{"compound": "PdNi4La2P3", "space_group": "P-4m2, no. 115", "method": "r2SCAN meta-GGA", "average volume per atom [Å3/atom]": 15.8}
{"compound": "Au6Ca2Sb", "space_group": "P-3m1, no. 164", "method": "r2SCAN meta-GGA", "average volume per atom [Å3/atom]": 21.8}
{"compound": "BaCeBr6", "space_group": "Cc", "method": "r2SCAN+rVV10", "average volume per atom [Å3/atom]": 37.5}
{"compound": "HfCu2Br6", "space_group": "R-3, no. 148", "method": "r2SCAN+rVV10", "average volume per atom [Å3/atom]": 26.3}
{"compound": "TiPtS4", "space_group": "P2/m, no. 10", "method": "r2SCAN+rVV10", "average volume per atom [Å3/atom]": 19.3}
{"compound": "DyTb2Tl3Se6", "space_group": "C2/m, no. 12", "method": "r2SCAN+rVV10", "average volume per atom [Å3/atom]": 28.6}
{"compound": "Sn2Zn2Ni3", "space_group": "R3m, no. 160", "method": "r2SCAN meta-GGA", "average volume per atom [Å3/atom]": 14.8}
{"compound": "VAuCs2S4", "space_group": "Fddd, no. 70", "method": "r2SCAN+rVV10", "average volume per atom [Å3/atom]": 29.3}
{"compound": "LaPuO5", "space_group": "C2/c", "method": "r2SCAN+U", "average volume per atom [Å3/atom]": 16.8}
{"compound": "W2V11", "space_group": "R-3m, no. 166", "method": "r2SCAN meta-GGA", "average volume per atom [Å3/atom]": 14.0}
{"compound": "MnGd3I3", "space_group": "P2_1/m, no. 11", "method": "r2SCAN+rVV10", "average volume per atom [Å3/atom]": 32.6}
{"compound": "Zn3IrSr3", "space_group": "C2/m, no. 12", "method": "r2SCAN meta-GGA", "average volume per atom [Å3/atom]": 27.0}
{"compound": "KLuS2", "space_group": "P63/mmc", "method": "r2SCAN+rVV10", "average volume per atom [Å3/atom]": 24.3, "lab value": "KLuS2 (R-3m): volume = 24.61 Å³/atom (301 K, diffraction)"}
{"compound": "AlGaRh4Ni2", "space_group": "P4/mmm, no. 123", "method": "r2SCAN meta-GGA", "average volume per atom [Å3/atom]": 12.9}
{"compound": "UVC2", "space_group": "Pnma", "method": "r2SCAN meta-GGA", "average volume per atom [Å3/atom]": 11.9}
{"compound": "GaSc7S5", "space_group": "Cmcm, no. 63", "method": "r2SCAN meta-GGA", "average volume per atom [Å3/atom]": 18.6}
{"compound": "HfCu2Zn", "space_group": "P63/mmc", "method": "r2SCAN meta-GGA", "average volume per atom [Å3/atom]": 14.8}
{"compound": "Fe2Sr3N4", "space_group": "Pnna, no. 52", "method": "r2SCAN meta-GGA", "average volume per atom [Å3/atom]": 15.6}
{"compound": "C16H13BBrNO2", "space_group": "P21", "method": "r2SCAN+rVV10", "average volume per atom [Å3/atom]": 9.9}
{"compound": "TiNdGe", "space_group": "P4/nmm, no. 129", "method": "r2SCAN meta-GGA", "average volume per atom [Å3/atom]": 22.7, "lab value": "volume = 22.06 Å³/atom (diffraction)"}
{"compound": "In2Na2Te3Se", "space_group": "C2, no. 5", "method": "r2SCAN+rVV10", "average volume per atom [Å3/atom]": 35.0}
{"compound": "Ti2Pd4Au3", "space_group": "C2/m", "method": "r2SCAN meta-GGA", "average volume per atom [Å3/atom]": 15.7}
{"compound": "DyIBr2", "space_group": "C2/m, no. 12", "method": "r2SCAN+rVV10", "average volume per atom [Å3/atom]": 37.2}
{"compound": "MoSc3C3", "space_group": "Cmcm, no. 63", "method": "r2SCAN meta-GGA", "average volume per atom [Å3/atom]": 14.0}